DFT-LDA run on titania (TiO2) [#137] finished: calculated bandgap = 2.31 eV [observed: TiO2 (tetragonal): band gap = 3.05 eV]
PBE0@PBE run on In2Ga3P5 [Imm2], (100) surface, 6.0 Å film finished: calculated bandgap = 1.90 eV [observed: Ga0.6In0.4P (alloy, F-43m): band gap = 1.85 eV (approximate; 30-35 nm film made by In ion implantation of GaP(111) and annealing)]
DFT (PBEsol) run on calcium bromide chloride (CaBrCl) [#10] finished: calculated bandgap = 4.71 eV
HSE06@PBE run on Br2NbSSe [#2], two-dimensional structure, 2L finished: calculated bandgap = 2.13 eV
HSE03 run on AlAs3Ga5P3 [#6] finished: calculated bandgap = 1.71 eV
PBE+D3(BJ) run on t-barium tin tetrafluoride, two-dimensional structure, 2L finished: calculated bandgap = 3.42 eV
HSE03 run on zinc-blende SiGe [F-43m] finished: calculated bandgap = 0.96 eV [observed: Si0.5Ge0.5 (alloy, amorphous): optical gap = 1.43 eV (film, hydrogenated a-Si,Ge:H, about 50 at.% Ge, magnetron sputtered, Tauc plot)]
HSE06@PBE run on Mg3Zn2O5 [Immm], (010) surface, 6.4 Å film finished: calculated bandgap = 4.12 eV
HSE06 hybrid DFT run on AsIn4O10P [#1] finished: calculated bandgap = 2.76 eV
PBE+D3(BJ) run on SrZnPF, (100) film, about 8 Å thick, with Cd for the outermost Zn finished: calculated bandgap = 0.47 eV
r2SCAN meta-GGA run on hafnium mononitride (HfN) [#194], (10-10)-oriented surface, film 5.4 angstroms in thickness finished: calculated bandgap = 0.00 eV [observed: bulk HfN (Fm-3m): band gap = 0 eV (a metal, no gap)]
HSE06@PBE run on YAlO3 [R-3c] finished: calculated bandgap = 6.98 eV